DFT results

At the r2SCAN level, L12 Pt3Sn (Pm-3m, #221) shows an electronic density of states near the Fermi level (within about 0.2 eV) of 0.286 states/eV per atom and an average band velocity magnitude at EF of 3.201 10⁵ m/s.

At the r2SCAN level, MgSnZnSe3 (P3m1, #156) shows a cell volume per atom of 22.2 Å³/atom.

At the HSE06 level, orthorhombic PbZrO3 shows a cell volume per atom of 14.3 Å³/atom. Measurements on PbZrO3 (Pbam) find a volume of 14.25 Å³/atom (300 K, diffraction).

At the PBEsol level, TaGa2O4 (Imma, #74) shows a formation enthalpy of -1.76 eV/atom.

According to PET-OMat-S (machine-learned potential), Cs2RuCl5Br (I4mm, #107) (ε_[100] = +0.75%, uniaxial) has a total energy per atom referenced to zero strain of 0.081 meV atom⁻¹ and a uniaxial stress (tension positive) of 0.099 GPa.

At the HSE06 level, Ga3BN3P (Cm, #8) (remark: doubtful) shows a computed minimum vertical band gap of 0.609 eV.

At the r2SCAN level, CaSc2Pt3 (P4/mmm, #123) (ε_[001] = +1.5%, uniaxial) shows a unit cell dimension a of 3.304 Å, a unit-cell parameter c of 10.45 Å, a crystal density of 10.41 g cm⁻³, a ⟨dNN⟩ of 2.841 Å, a shortest Pt–X distance (X in the first shell) of 2.761 Å and a distance from Pt to its farthest first-shell neighbor of 3.304 Å.

At the HISS level, Sc6C (P-31m, #162) shows a single-crystal elastic constant C33 of 152.7 GPa, a single-crystal elastic constant C44 of 8.76 GPa, a ν_VRH of 0.338, a longitudinal sound velocity vl (polycrystalline) of 5.442 km s⁻¹, an isotropic aggregate VS of 2.695 km s⁻¹ and a ΘD (elastic) of 318.6 K.

At the PBEsol level, Ru3Ag2Mn7 (P3m1) shows a cell volume per atom of 12.3 Å³/atom.

At the PET-OMat-S (machine-learned potential) level, Gd2Ni8AlGe (Immm, #71) shows an arithmetic mean of the Voigt and Reuss shear moduli of 60.45 GPa, a Hill-averaged Young's modulus of 157.6 GPa, a ν_VRH of 0.304, a longitudinal sound velocity vl (polycrystalline) of 4.994 km s⁻¹, an isotropic aggregate VS of 2.652 km s⁻¹ and a ΘD (elastic) of 364.1 K.

At the CHGNet 0.3.0 (machine-learned potential) level, YWF6 (Fm-3m, #225) ((001) plane strained biaxially by +0.5%) shows a cell volume per atom of 20.3 Å³/atom.

According to PET-MAD-S 1.6+D3(BJ) (machine-learned potential), CSe2 (Pnma) has a cell volume per atom of 29.2 Å³/atom.

According to PET-MAD-S 1.6 (machine-learned potential), ordered In0.5GaAl0.5PN (P2, #3) (ε_[010] = -1%, uniaxial) has a cell volume per atom of 16.3 Å³/atom.

According to PET-OMat-S (machine-learned potential), HfSn3O8 (P2, #3) (at p = 6 GPa) has a cell volume per atom of 12.0 Å³/atom.

At the G0W0+BSE level, BaSbAsO6 (P-31m, #162) shows a lowest direct exciton binding energy of 0.794 eV and a 589 nm refractive index with excitonic contributions included of 1.881.

According to r2SCAN, TiAu (Pm-3m, #221) (lattice fixed to that of WAu) has an average band velocity magnitude at EF of 3.650 10⁵ m/s, a spin polarisation in the vicinity of the Fermi level of 21.12 % and a maximum spin magnetic moment on a single atom of 0.807 μB. In experiments on TiAu (Pmma), the ordered moment is 0.15 μB (for Ti, at 2 K, by neutron diffraction, on a polycrystal).

At the MS-B86bl level, A15 V3Au (Pm-3n, #223) shows an electronic density of states near the Fermi level (within about 0.2 eV) of 1.614 states/eV per atom.

At the HSE06 level, Pb2BO3Br (P321, #150) shows a cell volume per atom of 21.2 Å³/atom.

At the r²SCAN+D3(BJ) level, ordered Hf0.5Ti0.5Te2 (P2/c, #13) shows an electronic density of states near the Fermi level (within about 0.4 eV) of 0.384 states/eV per atom.

According to PBEsol, AlB4Sb3As2 (R3m) (+0.75% uniaxial strain along [11-20]) (remark: doubtful: the cells may differ in a second way, such as a distortion that only some of them made, so their differences needn't come from the stated change) has an average transverse strain of -0.190 %.

At the PBEsol+DMFT level, HfVW2O10 (Cm, #8) shows a computed VBM–CBM gap of 0.00 eV.

At the r²SCAN+rVV10 level, C16Co2F24Se8 (P-1, #2) shows a formation enthalpy of -1.06 eV/atom.

According to LDA, As4GeS8 (F-43m, #216) (at p = 4.5 GPa) has a cell volume per atom of 19.8 Å³/atom.

At the PET-OMat-S (machine-learned potential) level, Zr2Co2Cu (C2/c, #15) shows a cell volume per atom of 15.5 Å³/atom.